DFT results

Cu3Au4Al intermetallic (I4/mmm), (116) surface plane by r²SCAN -> work function φ 4.77 eV
zirconium tin oxide ZrSn15O32 (Fmmm) by B3LYP -> D_calc 6.65 g cm⁻³, energy relative to competing phases 7 meV atom⁻¹
ScCoAl intermetallic (Cmcm) by r²SCAN -> D_calc 4.66 g cm⁻³, energy relative to competing phases 27 meV atom⁻¹, cohesive energy (E_coh) 4.57 eV/atom, density of states at the Fermi energy 0.64 per eV per atom
tantalum germanide Ta2Ge (Pnma), (112) surface plane by r²SCAN -> surface energy γ 2.19 J m⁻²
rhodium telluride Rh3Te2 (Cmcm) by r2SCAN+rVV10 -> E_f -0.29 eV/atom
Sr2SiTe2Se2 (P21/m) by a learned potential, on slabs that it relaxed and DFT didn't -> mean surface energy γ of the equilibrium morphology (slabs relaxed by ML force field, not by DFT) 0.38 J m⁻², surface area share of the dominant form in the equilibrium morphology (slabs relaxed by ML potential, not DFT) 41 %, Wulff shape flatness (MLIP-relaxed slabs, no DFT relaxation) 1.17, elongation of the equilibrium crystal shape from slabs relaxed with a machine-learned potential rather than DFT 1.16, Wulff particle sphericity Ψ (surface slabs relaxed by a machine-learning force field, not DFT) 0.87
CoGa3 intermetallic (P42/mnm) by r²SCAN -> E_f -0.19 eV/atom [experiment: formation enthalpy -118 kJ/mol (give or take 0.023, by high-temperature direct synthesis calorimetry)]
Y6Ni2Pt intermetallic (P-62m) by r²SCAN -> bulk modulus B 68 GPa